DFT results

Compound  Symmetry  Case  Theory  Result  experiment
Lu2TiCoO6  Fm-3m  -  GGA-PBEsol  formation energy -2.6 eV per atom  -
MoS₄W  -  ultrathin sheet  GGA-PBEsol  ionization energy 5.8 eV  -
rock-salt CdS  Fm-3m  -  r2SCAN meta-GGA  volume 20 Å³ per atom  CdS (F-43m): volume 24.81 Å³/atom (diffraction)
Ga₈GeNi₁₃  C2/m  -  GGA-PBE  lattice constant a 9.929 Å; lattice constant b 7.894 Å; lattice constant c 8.480 Å; β of the conventional cell 125.3 °  -